farringtonite Mg3(PO4)2 in P21/c / r²SCAN+D4 / cell parameter a 5.077 Å / lattice parameter b 8.169 Å / unit-cell parameter c 8.815 Å / beta 121.15 degrees; vs expt.: a = 5.079 Å (298 K, powder XRD, on the paper's own axes)
PbBrF in P4/nmm / r2SCAN / cell parameter a 4.179 Å / unit-cell parameter c 7.733 Å; vs expt.: a = 4.18, c = 7.59 Å (PbFCl type)
312 MAX phase Ti3GeC2 / LAK / cell parameter a 3.110 Å / unit-cell parameter c 17.933 Å; vs expt.: a = 3.07, c = 17.76 Å
Re2C in P6_3/mmc / r²SCAN+D3 / cell parameter a 2.838 Å / unit-cell parameter c 9.827 Å; vs expt.: a = 2.842, c = 9.858 Å (powder XRD)
spinel LiTi2O4 in Fd-3m / r²SCANh / cell parameter a 8.376 Å; vs expt.: a = 8.405 Å (spinel, 300 K)
MnGeO3 in Pbca / r²SCAN+D4 / cell parameter a 5.452 Å / lattice parameter b 19.258 Å / unit-cell parameter c 9.207 Å; vs expt.: a = 5.437, b = 19.245, c = 9.228 Å (diffraction, on the paper's own axes)
Hg3Se2Br2 in C2/m / AM05 / cell parameter a 18.682 Å / lattice parameter b 9.515 Å / unit-cell parameter c 9.651 Å / beta 90.59 degrees; vs expt.: a = 17.529, b = 9.408, c = 9.775 Å (on the paper's own axes)
CsSCN in Pnma / HSE06 / cell parameter a 8.174 Å / lattice parameter b 6.513 Å / unit-cell parameter c 8.445 Å; vs expt.: a = 7.978, b = 6.332, c = 8.332 Å (diffraction, on the paper's own axes)
SbTeI in C2/m / BEEF-vdW / cell parameter a 14.881 Å / lattice parameter b 4.346 Å / unit-cell parameter c 9.876 Å / beta 130.49 degrees; vs expt.: a = 13.698, b = 4.229, c = 9.191 Å (monoclinic, single crystal, single-crystal XRD, on the paper's own axes)
full-Heusler VRu2Ge / r²SCANh / cell parameter a 5.971 Å
stibnite Sb2S3 in Pnma / r²SCAN+rVV10 / cell parameter a 11.479 Å / lattice parameter b 3.842 Å / unit-cell parameter c 11.214 Å; vs expt.: a = 11.305, b = 3.836, c = 11.223 Å (225 K, diffraction, on the paper's own axes)
Al2Li3 in R-3m / HSE06 / cell parameter a 4.433 Å / unit-cell parameter c 14.177 Å; vs expt.: a = 4.508, c = 14.259 Å